Computed values

r2SCAN+rVV10, against HSE06's band edges run on Ba3TaAs3O (Pnma), Rh on Ta's site finished: position of the defect's donor level below E_CBM = 1.40 eV, acceptor level above the VBM = 0.28 eV, deepest defect transition level, from the nearer of the VBM and CBM = 0.59 eV, defect emission peak energy = 0.79 eV, classical capture barrier = 0.61 eV
HSE06 run on Ta₂Ba₄O₉ (P6̄2m, #189) finished: atomic volume = 17 Å³/atom; vs experimental value: Ta2Ba4O9 (P63/m): volume 17.83 Å³/atom (diffraction)
HSE06, as a correction to r2SCAN+rVV10 run on CdSiP₂ (cadmium silicon diphosphide) (I4̄2d, #122), (110) surface finished: E_vac − E_VBM (HSE06) = 5.81 eV, electron affinity (EA) from the HSE06 hybrid functional = 3.83 eV
r2SCAN+rVV10 run on Zr₃Si₂(201) (P4/mbm, #127) finished: surface energy γ = 2.2 J/m2
r2SCAN run on BaSc2S4 (Pnma) finished: atomic volume = 23 Å³/atom
r2SCAN run on Fe5Ge (P-3m1) finished: crystal elongation from the Wulff construction = 1, ECS flatness = 1.043, weighted surface energy of the Wulff shape = 2.10 J/m2, formation energy of a 5 nm nanoparticle = 0.140 eV/atom, particle sphericity from the Wulff construction = 0.97
G0W0 from r2SCAN run on CaIn₂O₄ (calcium indium oxide) (Fd3̄m, #227), start: r²SCAN finished: minimum over k of E_c(k) − E_v(k) in r2SCAN-based G0W0 = 4.10 eV, ΔE_g (direct minus fundamental, G0W0 from r²SCAN) = 0.00 eV; vs experimental value: CaIn2O4 (orthorhombic, Pnma): band gap 3.88 eV (powder, diffuse reflectance)
r2SCAN run on MgBi₄O₉ (P2/c, #13) finished: self-trapped electron level depth = 1.05 eV, self-trapping energy of the electron polaron = 0.27 eV, Bi-site electron polaron level below the conduction band edge = 1.05 eV
r2SCAN run on Ca₂MgSi₂O₇ (dicalcium magnesium disilicate) (P4̄2₁m, #113) finished: enthalpy of formation = -3.2 eV/atom; vs experimental value: formation enthalpy -902.3 kcal/mol (akermanite, single crystal, 298 K)
r2SCAN run on Ag13Ga2 (P-1) finished: bulk elastic modulus = 101 GPa
r2SCAN run on Zr3PbC (Pnma) finished: atomic volume = 19 Å³/atom
r2SCAN run on ReSi (rhenium monosilicide) (P2₁3, #198), (100) surface finished: work function φ = 4.6 eV
r2SCAN run on PtSi₆₄ (R3̄m, #166) finished: atomic volume = 20 Å³/atom
r2SCAN+rVV10 run on ZnCdTe₂ (P4̄m2, #115) finished: crystal elongation from the Wulff construction = 1, ECS flatness = 1.02, relative area of the most exposed facet family in the Wulff construction = 66 %, weighted surface energy of the Wulff shape = 0.40 J/m2, formation energy of a 5 nm nanoparticle = -0.412 eV/atom, particle sphericity from the Wulff construction = 0.91
r2SCAN+rVV10 run on ThRu3Si2 (P6/mmm) finished: mass density = 10.08 g/cc, energy relative to competing phases = 58 meV atom⁻¹, energy of cohesion = 6.78 eV/atom, DOS(E_F) = 0.52 per eV per atom
r2SCAN+rVV10 run on parkerite-type Bi₂Ni₃S₂ finished: magnetic moment = 0.0 Bohr magnetons per atom